Calculated properties

Q: What does r2SCAN+rVV10 give for HgPb3STe3 (R3m)?
A: The hole effective mass (harmonic mean over directions) is 0.259 m0.

Task: estimate the PBEsol result for LaSi2NbO8 (I-4m2).
Answer: directionally averaged long-wavelength refractive index 2.151 and birefringence Δn (ne − no) 0.086

Task: estimate the PET-OMAD-S (machine-learned potential) result for ZrRh2Pd (P4/mmm).
Answer: volume 15.1 Å³/atom

Q: What does r2SCAN+D3(BJ) give for GaAl3N4 (R-3m) (+1.5% [1-100] uniaxial strain)?
A: The theoretical minimum direct band gap is 4.466 eV.
In experiments on Al0.75Ga0.25N (alloy, wurtzite, P63mc), the band gap is 5.25 eV (film, 300 K, deep-UV photoluminescence).

Task: estimate the DD-RSH-CAM result for rock-salt MgSe (Fm-3m).
Answer: theoretical minimum direct band gap 3.797 eV
As measured, MgSe (zinc blende, F-43m) has a band gap of 4.05 eV (300 K).

Task: estimate the r2SCAN result for LaCoAgSi2 (F222).
Answer: mass per unit volume 6.609 g/cm^3, average nearest-neighbor distance ⟨dNN⟩ 2.615 Å, mean bond length at the Ag site for 4-fold coordination 2.500 Å and mean bond length at the Co site for 4-fold coordination 2.500 Å

Task: estimate the HSE06 result for La4LuSc3O12 (P-1).
Answer: theoretical energy gap 5.87 eV

Q: What does PET-MAD-S 1.6 (machine-learned potential) give for Ga2AsBi (I-42d) (remark: without LO-TO splitting)?
A: The highest phonon wavenumber at q = 0 (without LO–TO splitting) is 243 1/cm.

Q: What does PET-OMAD-S (machine-learned potential) give for Mg6ZnS2Se5 (R3m) (remark: without LO-TO splitting)?
A: The highest phonon wavenumber at q = 0 (without LO–TO splitting) is 371 1/cm.

Q: What does vdW-DF3-opt2 give for V2CP2 (C2/m)?
A: The theoretical energy gap is 0.00 eV.

Task: estimate the rVV10 result for Co8SnGe (C2/m).
Answer: total magnetic moment per atom 1.01 Bohr magnetons per atom

Q: What does PBEsol give for Li2ScBO4 (I-4)?
A: The formation enthalpy is -2.62 eV per atom.

Task: estimate the SCAN+rVV10 result for AuAlSnS4 (I-4).
Answer: formation enthalpy -0.63 eV per atom

Q: What does HSE06+D3 give for BeSe (P-3m1)?
A: The theoretical minimum direct band gap is 5.245 eV.
Measurements on BeSe (zincblende, F-43m) find a smallest direct gap of 5.5 eV (direct gap at zone centre).

Task: estimate the r2SCAN result for Cs2NaInBr6 (Fm-3m).
Answer: εs 8.3

Q: What does PET-MAD-S 1.6 (machine-learned potential) give for KNa4F5 (R-3m)?
A: The incompressibility is 47 GPa.

Task: estimate the HSE06 result for PbCdSSe (C2/m).
Answer: theoretical energy gap 1.29 eV

Task: estimate the MACE-MPA-0 (machine-learned potential) result for Ga3AlP2As2 (P3m1) (+2.4% uniaxial strain along [1-100], other dimensions held).
Answer: strain energy 5.123 meV atom⁻¹ and uniaxial stress σ (positive in tension) 3.026 GPa

Task: estimate the B1WC result for ZnAs2 (I4122).
Answer: theoretical energy gap 1.10 eV
Experiment gives ZnAs2 (P21/c) a band gap of 0.9 eV (298 K).

Task: estimate the WC result for Sc3SnC (Pm-3m).
Answer: density of electronic states g(E) within roughly 0.4 eV on either side of the Fermi level 0.474 states/eV per atom

Q: What does r2SCAN+D4 give for ringwoodite (Mg2SiO4) ((110) in-plane biaxial strain of +3%)?
A: The volume is 9.7 Å³/atom.
As measured, unstrained Mg2SiO4 (Fd-3m) has a volume of 9.36 Å³/atom (diffraction).

Q: What does PBEsol give for Sc2CSb (P6_3/mmc)?
A: The density of electronic states g(E) within roughly 0.2 eV on either side of the Fermi level is 0.280 states/eV per atom.

Q: What does RPA@r2SCAN give for VMo2 (I4/mmm)?
A: The formation enthalpy is -0.11 eV per atom.

Q: What does PET-OMat-S+D3(BJ) (machine-learned potential) give for Mg2Al2S2Se3 (P-3m1)?
A: The arithmetic mean of the Voigt and Reuss shear moduli is 22.95 GPa, the Young's modulus (Voigt–Reuss–Hill average) is 58.03 GPa, the C11 is 101.5 GPa, the C12 is 33.12 GPa, the C13 is 15.56 GPa and the C33 is 57.57 GPa.

Q: What does MACE-MPA-0 (machine-learned potential) give for Sc2PdAu3 (P4mm)?
A: The incompressibility is 119 GPa.

Task: estimate the MS0 result for MoGeO2 (C2/m) (remark: doubtful).
Answer: density of electronic states g(E) within roughly 0.4 eV on either side of the Fermi level 0.399 states/eV per atom

Task: estimate the HSE06 result for Mn2CoAl (F-43m) ((110) in-plane biaxial strain of +3%) (remark: doubtful: the run may have ended in a false, metastable or unconverged electronic or spin state).
Answer: volume 13.8 Å³/atom

Q: What does HSE06 give for Ag2SiS3 (Cc)?
A: The CBM effective mass is 0.23 m0.

Q: What does B1WC give for HfTi2S6 (P-31m)?
A: The theoretical energy gap is 1.12 eV.

Task: estimate the GAM result for RbKLi2Te2 (P4mm).
Answer: formation enthalpy -0.84 eV per atom

Task: estimate the r2SCAN+rVV10 result for Cs6H4IBr (C2/m).
Answer: formation enthalpy -0.87 eV per atom

Task: estimate the PET-OMAD-S (machine-learned potential) result for Mo2RuIr5Al4 (I4/mmm).
Answer: arithmetic mean of the Voigt and Reuss shear moduli 139.0 GPa, Young's modulus (Voigt–Reuss–Hill average) 352.9 GPa, frequency of the highest optical mode at Γ in the computed cell 382.0 1/cm, E_mix (ref. MoIr3Al2 and MoRu3Al2, both P4/mmm) -5.461 meV atom⁻¹, Poisson's ratio (Hill) 0.269 and speed of sound (longitudinal, polycrystalline) 5.654 km/s